First-principles data

* Zn6CTeCl6 (space group P4/mmm): LDA volume 18.3 Å³ per atom
* GaAl$_{6}$NAs$_{6}$ (space group Cm, #8), uniaxial [100] strain of +1.2%: MACE-MPA-0 (machine-learned potential) energy relative to the unstrained cell 0.514 meV/atom, uniaxial stress, positive in tension 0.655 GPa
* Fe6Co3PdNi2 (space group P4/mmm): HSE06 computed band gap 0.00 eV
* Mg$_{2}$InSbN$_{4}$ (space group Pmn2$_{1}$, #31): HSE06 volume 13.9 Å³ per atom
* TaTi$_{3}$Si$_{4}$C$_{8}$ (space group R3m, #160), external pressure of 6 GPa: HSE06 density of states within about 0.4 eV of the Fermi level 0.125 states/eV per atom
* Pb$_{3}$Mg$_{2}$Se$_{5}$ (space group R-3m, #166): r²SCAN volume 25.8 Å³ per atom
* CrMn2I6 (space group C2/m): BEEF-vdW energy of formation -0.67 eV per atom
* chromium(III) oxide chloride (CrOCl), 2D form, uniaxially strained in-plane by +1%, normal to a shortest lattice vector: r²SCAN (remark: doubtful) computed band gap 1.55 eV
* Hf4Ni3Au (space group Pm): BEEF-vdW energy of formation -0.44 eV per atom
* LaAg$_{2}$InO$_{2}$Se$_{2}$ (space group P4mm, #99): rVV10 (remark: doubtful: it includes the strain energy of another functional's geometry) energy of formation -1.31 eV per atom
* C$_{10}$H$_{8}$Br$_{2}$F$_{2}$N$_{2}$Pd (space group P-1, #2), external pressure of 1 GPa: HSEsol computed smallest direct gap 3.588 eV
* Hf$_{2}$Zn$_{3}$Al$_{3}$ (space group Pmmm, #47): LDA (remark: doubtful: it includes the strain energy of another functional's geometry) energy of formation -0.40 eV per atom [observed: Hf2Zn3Al3 (alloy, Pm-3m): formation enthalpy -360.8 kJ/mol (300 K, direct drop calorimetry)]
* C$_{10}$H$_{24}$P$_{2}$O$_{4}$ (space group C2/m, #12), external pressure of 2 GPa: HSE06+D3(BJ) (remark: doubtful) hole mass (harmonic mean over directions) 2.288 m_e
* Fe$_{3}$Au$_{5}$ (space group Cmmm, #65): r²SCAN density 15.10 g/cm³, mean distance to the nearest neighbour 2.755 Å, lattice constant a 8.092 Å, lattice constant b 8.152 Å, lattice constant c 3.841 Å, mean distance from the Fe site to its 12 nearest neighbours 2.804 Å
* Cu$_{3}$P$_{2}$O$_{8}$ (space group P-1, #2): PBEsol+SOC (remark: not the ground state) density of states within about 0.4 eV of the Fermi level 0.334 states/eV per atom, largest spin moment on one atom 0.538 μB, largest orbital moment on one atom, in size 0.037 μB [observed: ordered moment 0.68 μB (for Cu)]
* SnSeTe, 2D form: SCAN (remark: doubtful: it includes the strain energy of another functional's geometry) energy of formation -0.14 eV per atom
* indium mononitride (InN): PET-OMat-S (machine-learned potential) lowest optical phonon at the zone centre (negative if imaginary) 87.54 cm⁻¹
* C5H12O4 (space group I-4), at 6 GPa: HSE06+D3 mean electron mass 0.76 electron masses
* CoTa (space group Pm-3m, #221): PET-OMat-S (machine-learned potential) (remark: not the ground state) volume 14.6 Å³ per atom
* CaLaIr$_{4}$As$_{4}$ (space group P4/mmm, #123), biaxial ε$_{∥}$ = +4.5%, (001) plane: EV93 (remark: doubtful) density of states within about 0.2 eV of the Fermi level 0.798 states/eV per atom
* Eu$_{2}$O$_{2}$Se (space group P-3m1, #164): HSE06 net moment 2.40 μB per atom
* Cd$_{2}$Be$_{3}$Te$_{5}$ (space group I-4m2, #119): MS0 (remark: doubtful: it includes the strain energy of another functional's geometry) energy of formation -0.41 eV per atom
* KLuTe2 (space group P63/mmc): CAM-B3LYP+SOC computed band gap 4.37 eV
* Rh$_{3}$Zn$_{2}$In (space group P4/mmm, #123): GGA-PBEsol (remark: without LO-TO splitting) top optical phonon 223 cm⁻¹
* CrNiF$_{6}$ (space group R-3, #148), biaxial ε$_{∥}$ = -2%, (0001) plane: HSE06 computed band gap 2.69 eV
* CO2 (space group P42/mnm), at 4 GPa: PBEsol+D3(BJ) (remark: without LO-TO splitting) top optical phonon 2371 cm⁻¹ [observed: CO2 (alpha-CO2 (cubic), Pa-3): highest zone-centre phonon 2344 cm⁻¹ (film, 65 K, infrared transmission spectroscopy)]
* InAlP2 (space group P-4m2), at 2 GPa: r²SCAN lattice constant a 3.982 Å, lattice constant c 5.642 Å, density 3.782 g/cm³, mean distance to the nearest neighbour 2.405 Å, mean distance from the P site to its 4 nearest neighbours 2.442 Å
* Cd$_{5}$HgS$_{3}$TeSe$_{2}$ (space group Cm, #8), biaxial ε$_{∥}$ = -0.8%, (001) plane: r²SCAN volume 28.0 Å³ per atom
* W$_{2}$Fe$_{3}$Si (space group P6$_{3}$/mmc, #194), moments aligned in the same direction: rMS-RPBEl net moment 0.85 μB per atom
* 51R-carborundum, uniaxial [0001] strain of +3.6%: GGA-PBEsol energy relative to the unstrained cell 21.23 meV/atom, uniaxial stress, positive in tension 17.93 GPa
* AgNiAl$_{2}$ (space group Pmma, #51): LDA (remark: doubtful: it includes the strain energy of another functional's geometry) energy of formation -0.37 eV per atom
* rutile tin(IV) oxide, uniaxial [110] strain of +0.8%: HISS computed band gap 4.34 eV [observed: unstrained SnO2 (rutile, P42/mnm): band gap 3.7 eV (0 K)]